orthorhombic RbK₅S₆ (space group #38), -4.5% biaxial (100) strain at constant perpendicular cell length by HSE06@PBE => calculated direct gap E_g,dir 2.755 eV
Janus SnSSe (space group P3m1) by HSE => calculated direct gap E_g,dir 1.892 eV
hexagonal ordered In₀.₅Ga₀.₅S (space group #187), using the InGaSe₂ cell parameters by PBE0 => calculated direct gap E_g,dir 2.084 eV
ReO3-type aluminium trifluoride, under uniaxial strain of +3% in the [001] direction by HSE06@PBE => calculated direct gap E_g,dir 10.44 eV [experiment: unstrained AlF3 (R-3c): band gap = 11.0 eV (approximate value)]
monoclinic Zn₂CdMgTe₄ (space group #8), (001) biaxial strain, ε = +1.5% by GGA-PBEsol => calculated direct gap E_g,dir 1.152 eV
hexagonal GaP (gallium monophosphide) (space group #186), using the GaAs cell parameters by HSE => calculated direct gap E_g,dir 1.221 eV [experiment: GaP (P63mc): band gap = 2.19 eV (nanostructure, film, 10 K, photoluminescence excitation)]
alpha-gallium(III) phosphate by HSE03 => calculated direct gap E_g,dir 6.183 eV [experiment: band gap = 7.1 eV]
orthorhombic BiAgF₄ (space group #65) by HSE06@PBE => calculated direct gap E_g,dir 3.438 eV
monoclinic ordered Cd₀.₈₇₅Hg₀.₁₂₅S (space group #8), +2% biaxial (010) strain at constant perpendicular cell length by GGA-PBEsol => calculated direct gap E_g,dir 0.716 eV
trigonal LaYO₃ (lanthanum yttriate) (space group #156) by GW (G0W0 from PBE) => calculated direct gap E_g,dir 5.943 eV
γ-magnesium dihydride (space group #60), initially orthorhombic Pca2_1 by GW (G0W0 from PBE) => calculated direct gap E_g,dir 5.754 eV
Sn₄N₄Cl₃Br, nanosheet, using the Ti₄N₄Cl₃Br cell parameters by HSE => calculated direct gap E_g,dir 2.640 eV
orthorhombic Nb₂Cs₂I₃Br₃ (space group #38), (001) biaxial strain, ε = +0.5% by GGA-PBEsol => calculated direct gap E_g,dir 0.866 eV
orthorhombic CSi₃O₈ (space group #42) by GGA-PBEsol => calculated direct gap E_g,dir 5.441 eV
trigonal ordered Mg₀.₅Zn₀.₅O (space group #156), -2.25% biaxial (0001) strain at constant perpendicular cell length by GGA-PBEsol => calculated direct gap E_g,dir 1.785 eV [experiment: Mg0.5Zn0.5O (alloy, P63mc): band gap = 4.5 eV (film)]
orthorhombic Cd₇S₃Se₂Te₂ (space group #44), (010) biaxial strain, ε = -1% by GGA-PBE => calculated direct gap E_g,dir 0.331 eV
monoclinic ordered ZrS₀.₂₅Se₁.₇₅ (space group #6) by TPSS => calculated direct gap E_g,dir 0.434 eV
tetragonal FeGa₃ (iron trigallide) (space group #136), (001) biaxial strain, ε = +2.4% by PBE0 => calculated direct gap E_g,dir 1.969 eV
monoclinic ordered GeS₀.₂₅Se₀.₇₅ (space group #6) by DFT-LDA => calculated direct gap E_g,dir 0.924 eV
trigonal Ga₂AlIn₃N₆ (space group #157), under uniaxial strain of -3% in the [0001] direction by mBJ => calculated direct gap E_g,dir 1.802 eV
stannite HgCu₂SiTe₄ (space group #121) by PBEsol+D3 (remark: doubtful: the gap is so narrow that the bands may be crossed or inverted) => calculated direct gap E_g,dir 0.074 eV
hexagonal ordered W₀.₅Mo₀.₅Se₂ (space group #187), (0001) biaxial strain, ε = -0.8% by PBE0@PBE => calculated direct gap E_g,dir 2.743 eV [experiment: unstrained W0.5Mo0.5Se2 (alloy, P63/mmc): smallest direct gap = 1.56 eV (optical absorption at room temperature)]
orthorhombic ordered AlP₀.₂₅As₀.₇₅ (space group #25), (001) biaxial strain, ε = -1.6% by r2SCANh => calculated direct gap E_g,dir 2.275 eV
trigonal AlGa₂P₃ (space group #156), (0001) biaxial strain, ε = +2.4% by PBE0@PBE => calculated direct gap E_g,dir 2.679 eV
GeSe (germanium(II) selenide), nanosheet by LDA (VWN) => calculated direct gap E_g,dir 0.870 eV
rhombohedral NbTaLi₂O₆ (space group #146) by HSE => calculated direct gap E_g,dir 4.979 eV
rhombohedral GaInSeTe (space group #160) by B3LYP (remark: doubtful: the step to a band edge, which was taken from another method's bands, may not hold here) => calculated direct gap E_g,dir 0.741 eV
rhombohedral PbSnO₃ (lead metastannate) (space group #155) by HSE => calculated direct gap E_g,dir 2.483 eV [experiment: PbSnO3 (Fd-3m): band gap = 2.8 eV (powder, UV-vis diffuse reflectance)]
rhombohedral Mo₂Ta₂O₁₁ (space group #166) by HSE06@PBE => calculated direct gap E_g,dir 4.365 eV
rhombohedral MgPbSeTe (space group #160), using the PbCdSeTe cell parameters by HSE => calculated direct gap E_g,dir 1.379 eV
trigonal Mg₆Cd₂S₅Se₃ (space group #156), +3% biaxial (0001) strain at constant perpendicular cell length by mBJ => calculated direct gap E_g,dir 2.596 eV
tetragonal ZrHfSr₂O₆ (space group #87), (110) biaxial strain, ε = -1% by BLYP => calculated direct gap E_g,dir 3.986 eV